Calculated properties

crystal  space group  case  theory  remark  result  expt.
monoclinic HfO2  P21/c  +4.5% shear strain between [010] and [001]  DD-RSH-CAM  -  theoretical bandgap energy 6.7 eV  unstrained HfO2 (monoclinic, P21/c): band gap 6.0 eV (approximate)
SnS2  R-3m  pressure: 1 GPa  LDA  -  V/N 21 Å3/atom  -
Mo2Nb2CN3  P3m1  pressure: 4.5 GPa  revTPSS  -  theoretical bandgap energy 0.0 eV  -
In2SnSe  Pmn21  -  PET-OMAD-S (machine-learned potential)  -  ΔH_f -0.2 eV per atom  -
ordered CdS0.5Te0.5  R3m  ordered, space group R3m, 50% unlike pairs  BEEF-vdW  -  E_rel (reference: R3m ordering, 25% unlike pairs) 2.580 meV per atom  -
NbCoCu4  F-43m  on the lattice of NbIrCu4  PET-OMat-S (machine-learned potential)  -  Hill shear modulus 54.77 GPa; Young's modulus (Voigt–Reuss–Hill average) 146.0 GPa; elastic constant C11 236.6 GPa; elastic constant C12 99.97 GPa; elastic constant C44 47.22 GPa; isotropic Poisson ratio (VRH) 0.333  -
AlHg2CuSe4  Cm  under uniaxial strain of +2% in the [001] direction  SG4  -  V/N 25 Å3/atom  -
OsPbF6  R-3m  -  r²SCAN  -  V/N 14 Å3/atom  -
AgCo4Ru2  R3m  -  PBEsol  -  crystallographic density D_x 10.55 g/cc; average distance from each atom to its closest neighbor 2.476 Å; lattice parameter a 2.597 Å; c-axis lattice parameter 44.11 Å; avg. NN distance at the Ag site (12 neighbors) 2.702 Å  -
AlZn7Na2  P-4m2  -  PBEsol+SOC  -  mean density of states in a window of roughly ±0.2 eV centred on E_F 0.441 states/eV per atom  -
TaGe2  P4/nmm  -  r²SCAN  -  ΔH_f -0.1 eV per atom  -
Sc4CAs2  I4/mmm  -  r²SCAN  -  ΔH_f -1.1 eV per atom  -
AuSr2LiO4  P4/mmm  -  vdW-DF2  -  electron band mass 1.05 m_e  -
ReNbSe4  Pm  -  rVV10  without LO-TO splitting  maximum zone-center phonon frequency (no LO-TO splitting) 312 cm-1  -
AlSCl  R3m  under uniaxial strain of +0.8% in the [11-20] direction  PET-OMAD-S+D3(BJ) (machine-learned potential)  -  E_strained − E_unstrained 0.331 meV per atom; axial stress under uniaxial loading (tensile positive) 0.617 GPa  -
Cd5HgS3Te3  Cm  +1.6% biaxial strain in the (001) plane  r²SCAN  -  electron band mass 0.09 m_e  -
Ba2Cd2Sb2O  I4/mmm  on the lattice of Ba2Sr2Sb2O  N12  -  mean density of states in a window of roughly ±0.2 eV centred on E_F 0.290 states/eV per atom  -
AlCu9NiCo  P3m1  -  PET-OMat-S (machine-learned potential)  -  ΔH_f 0.0 eV per atom  -
tetragonal perovskite HfSrO3  -  under uniaxial strain of +0.75% in the [110] direction  HSE06  doubtful  m_h* (harmonic average over directions) 2.039 m_e  -
GaIrLaSi  Cmcm  -  MACE-MPA-0 (machine-learned potential)  without LO-TO splitting  maximum zone-center phonon frequency (no LO-TO splitting) 297 cm-1  -
AuRh2Lu2YMg3  Amm2  -  PET-OMat-S (machine-learned potential)  without LO-TO splitting  maximum zone-center phonon frequency (no LO-TO splitting) 290 cm-1  -
Ge2Sn4Se5Te  P3m1  -  r²SCAN  doubtful  m_h* (harmonic average over directions) 0.186 m_e  -
In5Cu3Co2  P3m1  pressure: 8 GPa  r²SCAN  -  V/N 16 Å3/atom  -
InAg3AuNi  P-6m2  lattice parameters set to NiAuCu3In values  HSE06  -  theoretical bandgap energy 0.0 eV  -
C4H6N2Se3  P2_1/c  -  rVV10  -  Hill shear modulus 3.73 GPa; Young's modulus (Voigt–Reuss–Hill average) 10.12 GPa; isotropic Poisson ratio (VRH) 0.357  -
Sn2Ba  P6/mmm  -  PBEsol  -  mean density of states in a window of roughly ±0.2 eV centred on E_F 0.476 states/eV per atom  -
Cd3Be2SSe4  I-4m2  (001) plane strained biaxially by +3%  r²SCAN  -  theoretical bandgap energy 1.6 eV  -
PdCs2TeO6  P-3m1  -  LDA  -  V/N 18 Å3/atom  -
Ta  Cccm  -  rMS-RPBEl  -  V/N 18 Å3/atom  Ta (P-421m): volume 18.44 Å³/atom (295 K, diffraction)
In5CoY  P4/mmm  under uniaxial strain of +0.8% in the [001] direction  PBEsol  -  V/N 21 Å3/atom  -
Sn6SiO8  F-43m  -  SevenNet-0 (machine-learned potential)  -  ΔH_f -1.6 eV per atom  -
AgPd3Sc2  P4mm  (001) plane strained biaxially by -2%  PBEsol  -  mean density of states in a window of roughly ±0.2 eV centred on E_F 0.608 states/eV per atom; E_strained − E_unstrained 6.526 meV per atom; average in-plane stress (tensile positive) -3.029 GPa  -